Q: What does DFT (r²SCAN) give for chalcopyrite FeCuS$_2$ (start: r²SCAN)?
A: The energy gap E$_g$ of the r²SCAN calculation used as input to G₀W₀ is 0.51 eV.

Q: What does r²SCAN give for the (10-10) surface of Ho5Fe18CoAs12 (space group P-62m)?
A: The γ$_{surf}$ is 1.26 J/m2.

Q: What does r²SCAN give for layered hexagonal MoMgN$_2$?
A: The ΔE$_f$ is -1.07 eV per atom.

Task: estimate the r²SCAN result for Mg$_7$Sr$_6$Na$_5$ (space group P-3m1, no. 164).
Answer: direction-averaged CLTE at 300 K (full QHA with r2SCAN) 30.7 ppm/K, proportion of the positive part of the thermal expansion coefficient α at 300 K cancelled by phonons with Grüneisen parameter γ < 0, from the r2SCAN functional 0.00 % and r2SCAN adiabatic barocaloric coefficient dT/dp at 300 K 21.1 K/GPa

Q: What does r²SCAN+rVV10 give for ordered K$_{0.5}$Li$_{0.5}$C (space group Pnma, no. 62)?
A: The volume per atom is 16.2 Å3/atom.

Q: What does Boltzmann equation in r²SCAN+U, with Ti's mass set to 183.8 give for TiW3O8 (space group Pm) (temperature: 300, grain: 50, mass of: Ti, mass: 183.8)?
A: The relative coherence contribution to the lattice thermal conductivity at 300 K (BTE, r2SCAN+U, mass of one element modified) is 5.60 %, the relative contribution of four-phonon processes to the scattering of heat-carrying modes at 300 K, from the r²SCAN+U Boltzmann transport equation with the atomic mass of one element modified is 6.2 %, the phonon mean free path at 50% cumulative lattice thermal conductivity at 300 K (BTE, r2SCAN+U, one element's mass changed) is 115.1 nm, the a-axis phonon thermal conductivity κ$_{ph}$ at T = 300 K (Boltzmann transport, r2SCAN with Hubbard U, one element's mass artificially changed) is 6.77 W/m-K, the lattice thermal conductivity along the b axis at 300 K (BTE, r2SCAN+U) with the atomic mass of one element modified is 7.35 W/m-K and the r²SCAN+U Boltzmann transport lattice thermal conductivity κ$_{lat}$ along c at 300 K with one element assigned a different mass is 6.01 W/m-K.

Q: What does r²SCAN give for RhLi$_2$ (space group I4/mcm, no. 140)?
A: The volume per atom is 16.3 Å3/atom.

Q: What does r²SCAN give for WRh2 (space group Immm)?
A: The B$_0$ is 306 GPa.

As measured, (SF3)(BF4) (phase not stated) has a formation enthalpy of -2025 kJ/mol (298 K).
Task: estimate the r²SCAN+rVV10 result for (SF3)(BF4) (space group R3m).
Answer: ΔE$_f$ -2.38 eV per atom

Task: estimate the a fit to the RPA's screening (on r²SCAN's bands) result for CdSiSb$_2$ (space group I-42d, no. 122).
Answer: range-separation parameter μ 1.14 Å⁻¹

Task: estimate the Boltzmann equation in the hybrid HSE06, with Pd's mass set to 195 result for half-Heusler BiPdLa (temperature: 300, mass of: Pd, mass: 195.0).
Answer: relative coherence contribution to the lattice thermal conductivity at 300 K (BTE, HSE06, mass of one element modified) 1.89 %, four-phonon scattering fraction for heat-carrying phonons at 300 K (BTE, HSE06, one element's mass changed) 12.6 %, 50% heat accumulation mean free path Λ$_{50}$ at 300 K from the Boltzmann transport equation (HSE06, mass substitution on one element) 16.7 nm, a-axis lattice thermal conductivity at 300 K (BTE, HSE06, atomic mass of one element modified) 2.61 W/m-K, lattice thermal conductivity along the b axis at 300 K from the Boltzmann transport equation in HSE06 with the atomic mass of one element changed 2.61 W/m-K and c-axis κ$_L$ at 300 K (HSE06, phonon BTE, one element's mass modified) 2.61 W/m-K

In the lab, Ti2O3 (R-3c) shows a band gap of 0.1 eV (corundum, earlier experiment).
Q: What does r²SCANh give for corundum-type Ti$_2$O$_3$ (space group R-3c, no. 167)?
A: The calculated energy gap is 0.84 eV.